compound & space group & case & method & remark & result & lab value \\
\hline
black elemental phosphorus & - & - & HSE06+D3(BJ) & - & mean atomic volume 18 Å³/atom & volume 19.03 Å³/atom (293 K, diffraction) \\
tetragonal La$_3$AuIn$_2$ & P4/mmm, #123 & - & DFT (PBEsol) & - & mean atomic volume 28 Å³/atom & - \\
monoclinic Cs$_3$Rb$_3$H$_3$Br$_2$Cl & Cm, #8 & - & r2SCAN meta-GGA & - & D$_{calc}$ 3.221 g/cm3; average distance from each atom to its closest neighbor 3.199 Å; lattice parameter along the a axis 8.099 Å; b-axis lattice constant 14.02 Å; c 8.208 Å; interaxial angle β in the conventional cell 109.2 degrees & - \\
orthorhombic zirconium(IV) molybdate (ZrMo$_2$O$_8$) & Pmn2$_1$, #31 & -1.6% biaxial strain in the (001) plane & r2SCAN meta-GGA & - & energy difference ΔE with respect to the unstrained lattice 3.405 meV per atom; average in-plane normal stress (+ tensile, − compressive) -1.907 GPa & - \\
tetragonal BaPb$_2$MgO & P4/mmm, #123 & - & HSE06 hybrid DFT & - & mean atomic volume 27 Å³/atom & - \\
rhombohedral CdAlPSe & R3m, #160 & on the lattice of ZnAlPSe & DFT-LDA & - & calculated E$_g$ (direct) 1.997 eV & - \\
trigonal W$_2$Cu & P$\bar{3}$m1, #164 & - & DFT (PBEsol) & - & single-crystal elastic constant C13 161.0 GPa; single-crystal elastic constant C33 514.6 GPa; single-crystal elastic constant C44 65.79 GPa; ħω_p (directional average) 5.307 eV; ab-plane unscreened plasma frequency 4.846 eV; intraband plasma frequency ω$_p$ (E ∥ c) 6.127 eV & - \\
rhombohedral ZnHg$_3$S$_3$Se & R3m, #160 & - & HSE06 hybrid DFT & - & calculated band-gap energy 0.4 eV & - \\
CsMg4P2As & P4/mmm & - & SevenNet-0+D3(BJ) (machine-learned potential) & - & mean atomic volume 25 Å³/atom & - \\
tetragonal Hf$_3$Ru$_2$Ni & P4/mmm, #123 & - & r2SCAN meta-GGA & - & mean atomic volume 17 Å³/atom & - \\
L10 AuCu & P4/mmm & - & r2SCAN meta-GGA & without LO-TO splitting & highest Γ-point phonon frequency 193 cm^-1 & - \\
cubic palladium (Pd) & Fm$\bar{3}$m, #225 & -0.8% uniaxial strain along [111] & r2SCAN meta-GGA & - & ab-plane electron-phonon resistivity at 300 K 9.459 uOhm cm; c-axis electron-phonon resistivity at 300 K 9.181 uOhm cm; electron-phonon coupling strength λ 0.382; electron mean free path (EMFP) at 300 K 7.842 nm & unstrained Pd (Fm-3m): resistivity 11 μΩ cm (bulk); unstrained Pd (fcc, Fm-3m): resistivity 10.8 μΩ cm (273 K) \\
rhombohedral Sr$_3$Ca$_3$SiS$_8$ & R$\bar{3}$m, #166 & - & DFT (PBEsol) & doubtful & ⟨ε$_∞$⟩ 5.007; isotropically averaged refractive index n(λ → ∞) 2.238 & - \\
tetragonal MgCdTe$_2$ & P$\bar{4}$m2, #115 & +1.2% biaxial strain in the (001) plane & PET-OMAD-S+D3(BJ) (machine-learned potential) & - & mean atomic volume 33 Å³/atom & - \\
Ag2GaBSSe3 & P1 & - & DFT (PBEsol) & - & calculated band-gap energy 1.1 eV & - \\
rhombohedral Ga$_2$AlAs$_2$Sb$_5$ & R3m, #160 & - & DFT (PBEsol) & - & mean atomic volume 29 Å³/atom & - \\
ZrSeTe & P-3m1 & - & r²SCAN+rVV10 & without LO-TO splitting & highest Γ-point phonon frequency 245 cm^-1 & - \\
orthorhombic InGaPAs & P222$_1$, #17 & - & DFT-LDA & - & heat of formation -0.3 eV/atom & - \\
trigonal In$_3$GaAl$_2$N$_6$ & P3m1, #156 & +2.4% biaxial strain in the (0001) plane, other dimensions held & r2SCAN meta-GGA & without LO-TO splitting & highest Γ-point phonon frequency 771 cm^-1 & - \\
orthorhombic HfZr$_2$O & Cmmm, #65 & on the lattice of HfTi2O & LAK & - & mean density of states in a window of roughly ±0.2 eV centred on E$_F$ 0.317 states/eV per atom; average Fermi velocity 6.002 10⁵ m/s & - \\
cubic molybdenum diarsenide (MoAs$_2$) & Pa$\bar{3}$, #205 & - & HSE06 hybrid DFT & doubtful: it includes the strain energy of another functional's geometry & heat of formation 0.2 eV/atom & - \\
Na2LaBiSe2S2 & P2/m & - & optB88-vdW & - & mean atomic volume 27 Å³/atom & - \\
cubic aluminium nitride (AlN) & Fm$\bar{3}$m, #225 & +3.6% shear strain between [110] and [001] & HSE06+BSE & - & index of refraction at 589 nm (excitons included) 2.386 & unstrained AlN (P63mc): refractive index 2.15 (infrared) \\
rhombohedral Sc$_2$GeSe & R$\bar{3}$m, #166 & +3.38% shear strain between [0001] and [1-100] & HISS & - & mean density of states in a window of roughly ±0.2 eV centred on E$_F$ 0.093 states/eV per atom; energy difference ΔE with respect to the unstrained lattice 4.809 meV per atom; τ 2.208 GPa & - \\
cubic HfFe$_4$Au & F$\bar{4}$3m, #216 & - & MACE-MPA-0 (machine-learned potential) & - & longitudinal sound speed in the polycrystalline material 4.852 km s⁻¹; aggregate shear-wave velocity V$_S$ 2.571 km s⁻¹; Debye characteristic temperature from elastic data 355.8 K & - \\
SrCdIn & C2/m & - & DFT (PBEsol) & - & lowest zone-centre optic mode frequency (negative when imaginary) 55.95 cm^-1; electron-phonon coupling strength λ 0.331; electron mean free path (EMFP) at 300 K 8.082 nm & - \\
RbFeSe2 & C2/c & +1.6% biaxial strain in the (010) plane, other dimensions held & r2SCAN meta-GGA & - & ω$_{max}$(Γ) of the simulation cell 292.9 cm^-1; maximum local spin moment 3.463 Bohr magnetons; energy difference ΔE with respect to the unstrained lattice 2.438 meV per atom; average in-plane normal stress (+ tensile, − compressive) 0.770 GPa & unstrained RbFeSe2 (C2/c): ordered moment 2.66 μB (powder, for Fe, neutron diffraction) \\
triclinic Al$_4$TeSe$_3$At$_4$ & P1, #1 & - & HSE06+D3(BJ) & doubtful & hole effective mass (harmonic mean over directions) 0.508 m0 & - \\
polar orthorhombic zirconium(IV) oxide & - & -0.5% biaxial strain in the (010) plane & r2SCAN meta-GGA & - & mean atomic volume 11 Å³/atom & unstrained ZrO2 (Pca21): volume 11.28 Å³/atom (diffraction) \\
tetragonal MgZr$_2$Rh & P4mm, #99 & - & HSE06 hybrid DFT & - & heat of formation -0.5 eV/atom & - \\
monoclinic BeCu$_2$SnSe$_2$S$_2$ & C2, #5 & - & r2SCAN meta-GGA & - & calculated band-gap energy 0.7 eV & - \\
tetragonal Mg$_2$TiAl & P4/mmm, #123 & - & MACE-MPA-0 (machine-learned potential) & - & K$_0$ 65 GPa & - \\